formula  space group  case  theory  V/N [Å3/atom]  experiment
Hf2SSe3  P3m1  +1% biaxial strain in the (0001) plane  rev-vdW-DF2  24.8  -
MnSn₂  No. 140  -  DFT (PBE)  19.9  volume 19.94 Å³/atom (157 K, diffraction)